Simulation summary

- FeLiNbO₄ (Imma), +2.4% uniaxial deformation along [100]: DFT-LDA calculated E_g 0.0 eV
- AlCd₂Ru (Pm), fixed NiCd₂Al cell: GGA-PBEsol calculated E_g 0.0 eV
- CHfSiTa (P4/mmm): GGA-PBE calculated E_g 0.0 eV
- MoO₁₂W₃ (Pmm2), +1.6% uniaxial deformation along [010]: PBE0@PBE calculated E_g 2.6 eV
- Pt₂SSe₃ (Pm): r2SCAN+rVV10 calculated E_g 0.0 eV
- NiPtSi₂ (Pmc2₁), biaxially strained by -2.25% in the (001) plane: RPBE calculated E_g 0.0 eV
- NbS₃TeTi (P3m1), fixed TiReS₃Te cell: PBE+D3(BJ) calculated E_g 0.0 eV
- GaInN₂ (P3m1), -1% uniaxial deformation along [112̄0]: PBE0@PBE calculated E_g 1.9 eV [measured: In0.5Ga0.5N (alloy, wurtzite, P63mc): band gap = 1.75 eV (film, 295 K, optical absorption)]